Calculated properties

At the MACE-MPA-0 (machine-learned potential) level, Co3Pt7 (C2/m, #12) (remark: without LO-TO splitting) shows an ω_max(Γ) of 198 cm^-1.
At the PET-MAD-S 1.6+D3(BJ) (machine-learned potential) level, CO2 (Pnma, #62) (remark: without LO-TO splitting) shows an ω_max(Γ) of 2327 cm^-1. As measured, CO2 (alpha-CO2 (cubic), Pa-3) has a highest zone-centre phonon of 2344 cm⁻¹ (film, 65 K, infrared transmission spectroscopy).
At the rev-vdW-DF2 level, Mg2Ga2Te2Se3 (P-3m1) (remark: without LO-TO splitting) shows an ω_max(Γ) of 295 cm^-1.
According to PET-MAD-S 1.6 (machine-learned potential), Sc2AuAl3 (P3m1, #156) (remark: without LO-TO splitting) has an ω_max(Γ) of 360 cm^-1.
At the PET-OMat-S (machine-learned potential) level, Ti4WMn5 (P4/mmm) (remark: without LO-TO splitting) shows an ω_max(Γ) of 299 cm^-1.
According to SevenNet-l3i5 (machine-learned potential), SrHgS2O8 (R-3, #148) (remark: without LO-TO splitting) has an ω_max(Γ) of 1086 cm^-1.
According to HSE06, Re3Ge (Pm-3n, #223) (remark: without LO-TO splitting) has an ω_max(Γ) of 217 cm^-1.
At the rVV10 level, AgSb2Br12 (P-1, #2) (remark: without LO-TO splitting) shows an ω_max(Γ) of 198 cm^-1.
According to PET-OMat-S (machine-learned potential), Li7Cu (C2/m) (remark: without LO-TO splitting) has an ω_max(Γ) of 365 cm^-1.
According to rVV10, Zn2Pb4I11Br (Pm, #6) (remark: without LO-TO splitting) has an ω_max(Γ) of 270 cm^-1.
At the PET-MAD-S 1.6 (machine-learned potential) level, Cd2Be6S5Te3 (P3m1) (remark: without LO-TO splitting) shows an ω_max(Γ) of 617 cm^-1.
At the LDA level, Hf5Mn4Ru (P4/mmm, #123) (remark: doubtful; without LO-TO splitting) shows an ω_max(Γ) of 242 cm^-1.
At the SevenNet-l3i5 (machine-learned potential) level, CdHg2ZnS4 (P3m1, #156) (remark: without LO-TO splitting) shows an ω_max(Γ) of 301 cm^-1.
According to PBEsol, Pb6IrO (P-31m, #162) (remark: without LO-TO splitting) has an ω_max(Γ) of 234 cm^-1.
At the WC level, LiHfIrGe (F-43m, #216) (remark: without LO-TO splitting) shows an ω_max(Γ) of 402 cm^-1.
At the SevenNet-0 (machine-learned potential) level, Fe4Pt3Ag2 (C2/m) (remark: without LO-TO splitting) shows an ω_max(Γ) of 242 cm^-1.